DFT results

According to HSE06 hybrid DFT, Na2YAsO4 [P2/m] has a theoretical band gap Eg of 2.31 eV.

According to HSE06 hybrid DFT, Ti2Ni2GeSi [R3m] (keeping the Ti2Pt2GeSi lattice) has a theoretical band gap Eg of 0.73 eV.

At the HSEsol level, HfNi2Si2 [I4/mmm] (pressure: 10 GPa) shows a theoretical band gap Eg of 0.00 eV.

According to DFT-LDA, K2SeS [P63mc] has a theoretical band gap Eg of 1.00 eV.

According to HSE06 hybrid DFT, AgCuPbSiTe4 [I-4] has a theoretical band gap Eg of 0.90 eV.

Measurements on BN (hexagonal, P63/mmc) at ambient pressure find a band gap of 6.4 eV (approximate). At the mBEEF level, h-BN (pressure: 2 GPa) shows a theoretical band gap Eg of 4.92 eV.

According to r²SCAN+rVV10, NaAg3Sr2S4 [Cm] has a theoretical band gap Eg of 1.51 eV.

At the DFT (PBEsol) level, Fr2AgAsCl6 [Fm-3m] (+2.4% biaxial strain in the (001) plane) shows a theoretical band gap Eg of 0.93 eV.

According to r²SCAN+D3(BJ), RbBrF2 [P63/mmc] has a theoretical band gap Eg of 3.41 eV.

In the lab, unstrained ZnSe (F-43m) shows a band gap of 2.58 eV (298 K). According to r2SCAN meta-GGA, ZnSe (uniaxial strain ε = +1.5% along [111]) has a theoretical band gap Eg of 1.80 eV.

According to DFT-LDA, In2Ga2NSb3 [P3m1] (+1.2% shear deformation between [11-20] and [0001]) has a theoretical band gap Eg of 0.00 eV.

According to r2SCAN meta-GGA, TaPd [P4/nmm] (-1.5% (001) biaxial strain) has a theoretical band gap Eg of 0.00 eV.

According to rVV10, H3SBr [R3m] (uniaxial strain ε = +1.5% along [1-100]) has a theoretical band gap Eg of 4.12 eV.

According to HSE06 hybrid DFT, HfNbSi2As2 [P4mm] has a theoretical band gap Eg of 0.00 eV.

At the DFT-LDA level, Zr3MoN4 [Pmm2] shows a theoretical band gap Eg of 0.00 eV.

According to DD-RSH-CAM, Rb2CdZn2O4 [C2/m] has a theoretical band gap Eg of 4.00 eV.

At the HSE06 hybrid DFT level, AgAcPH [P4/nmm] (+2.4% shear deformation between [100] and [001]) shows a theoretical band gap Eg of 0.52 eV.

At the DFT (PBEsol) level, Cs2KRbCa4Sb4 [I4mm] shows a theoretical band gap Eg of 1.52 eV.

At the HSE06 hybrid DFT level, NaBeP [P4/nmm] shows a theoretical band gap Eg of 2.25 eV.

At the HSE06+D3(BJ) level, Nb3MoS8 [R3m] (-1.5% (0001) biaxial strain) shows a theoretical band gap Eg of 0.00 eV.

At the PBEsol+DMFT level, Mo3Mn [Cmmm] shows a theoretical band gap Eg of 0.00 eV.

In experiments on unstrained AlN (zinc blende, F-43m), the band gap is 5.34 eV (indirect). According to rSCAN, zinc-blende AlN (uniaxial [111] strain of -1.5%, laterally clamped) has a theoretical band gap Eg of 3.89 eV.

At the HSE06 hybrid DFT level, MgLa3O [Pm-3m] shows a theoretical band gap Eg of 0.00 eV.

According to r2SCAN meta-GGA, RuCo2Al3 [P4/mmm] has a theoretical band gap Eg of 0.00 eV.

When AgCNS (C2/c) is measured, the band gap is 3.4 eV (powder, nanostructure, diffuse reflectance). At the DFT-LDA level, AgCNS [Pnnm] (-0.75% (001) biaxial strain) shows a theoretical band gap Eg of 2.02 eV.

At the HLE17 level, Cd3Mg2Se5 [R3m] shows a theoretical band gap Eg of 1.94 eV.

According to HSEsol, Zn4SeSPo2 [I-4] (uniaxial strain ε = +3% along [110]) has a theoretical band gap Eg of 1.20 eV.

Experiment gives AgAlO2 (β, cristobalite type) a band gap of 2.83 eV. According to r²SCAN+D3(BJ)-ATM, AgAlO2 [I-42d] has a theoretical band gap Eg of 1.18 eV.

According to HSE06 hybrid DFT, YAlN2 [C2/m] has a theoretical band gap Eg of 3.02 eV.

At the HSE06 hybrid DFT level, Ta3OsRu2Fe3Zn3 [Imm2] shows a theoretical band gap Eg of 0.00 eV.

According to HSE06 hybrid DFT, NiPdZn2As2 [P-4m2] (uniaxial strain ε = +1.5% along [100]) has a theoretical band gap Eg of 0.00 eV.

Experiment gives unstrained GaS (P63/mmc) a band gap of 2.5 eV. According to DD-r²SCANH, beta-GaS [P63/mmc] (+1.5% uniaxial strain along [0001]) has a theoretical band gap Eg of 2.88 eV.